According to PBE, AlTaO4 in P-1 (53% unlike-species pairs, P-1 ordering) has an E_f of -2.90 eV atom⁻¹.
At the PBE level, TaWMoP3 in P-6m2 (0% unlike-species pairs, P-6m2 ordering) (remark: doubtful: it includes the strain energy of another functional's geometry) shows an E_f of -0.67 eV atom⁻¹.
At the PBE level, CaBaTi2O6 in P4/mmm shows an E_f of -3.09 eV atom⁻¹.
According to PBE+D3(BJ), Pt4Se5Te3 in P3m1 has an E_f of -0.36 eV atom⁻¹.
According to PBE, ordered ReTe1.75S0.25 in Cm (remark: doubtful: it includes the strain energy of another functional's geometry) has an E_f of 0.02 eV atom⁻¹.
According to TPSS, LaLuAl2O6 in I-42m (remark: doubtful: it includes the strain energy of another functional's geometry) has an E_f of -3.41 eV atom⁻¹.
According to PBEsol, C15 ZrMn2 (remark: doubtful: it includes the strain energy of another functional's geometry) has an E_f of -0.23 eV atom⁻¹. As measured, ZrMn2 (P63/mmc) has a formation enthalpy of -74.1 kJ/mol (powder, high-temperature direct synthesis calorimetry).
At the r²SCAN level, TiYAl2O6 in P4/mmm (remark: doubtful: it includes the strain energy of another functional's geometry) shows an E_f of -3.02 eV atom⁻¹.
According to PBEsol, Pt2HfSi in P2_1/m has an E_f of -0.87 eV atom⁻¹.
At the PBE level, PbZnSe2 in P3m1 shows an E_f of -0.50 eV atom⁻¹.
At the PBEsol level, TiSi3Ge4 in P-43m shows an E_f of 0.25 eV atom⁻¹.
At the PET-MAD-S 1.6 (machine-learned potential) level, Hg2SSe in P3m1 shows an E_f of -0.23 eV atom⁻¹.
According to WC, YLuSi2O7 in C2/m (remark: doubtful: it includes the strain energy of another functional's geometry) has an E_f of -3.29 eV atom⁻¹.
At the rSCAN level, TiHfGe2Si2 in C2 (remark: doubtful: it includes the strain energy of another functional's geometry) shows an E_f of -0.42 eV atom⁻¹.
At the PBE level, KAuSeO6 in P312 shows an E_f of -0.60 eV atom⁻¹.
At the PBE level, a sheet of CdBi2SnS6 (remark: doubtful: it includes the strain energy of another functional's geometry) shows an E_f of -0.23 eV atom⁻¹.
According to MACE-MPA-0 (machine-learned potential), Ge2ScSbTe5 in R3m (remark: doubtful: it includes the strain energy of another functional's geometry) has an E_f of -0.40 eV atom⁻¹.
According to r²SCAN, Ti2Sn3O10 in Cmmm has an E_f of -2.43 eV atom⁻¹.
According to r²SCAN+D3(BJ), TaSnPt2Se8 in P2/m has an E_f of -0.48 eV atom⁻¹.
At the LDA level, Sn2BiNbO6 in Pmm2 (remark: doubtful: it includes the strain energy of another functional's geometry) shows an E_f of -1.88 eV atom⁻¹.
According to PBEsol, TaCo2Al in P4/mmm has an E_f of -0.41 eV atom⁻¹.
According to PET-MAD-S 1.6 (machine-learned potential), BaLi4La in F-43m has an E_f of 0.09 eV atom⁻¹.
According to PBE, TaGe2 in Pnma has an E_f of -0.16 eV atom⁻¹.
At the PBE+D3(BJ) level, ordered Sn0.5Si0.5C in P6_3mc shows an E_f of 0.42 eV atom⁻¹.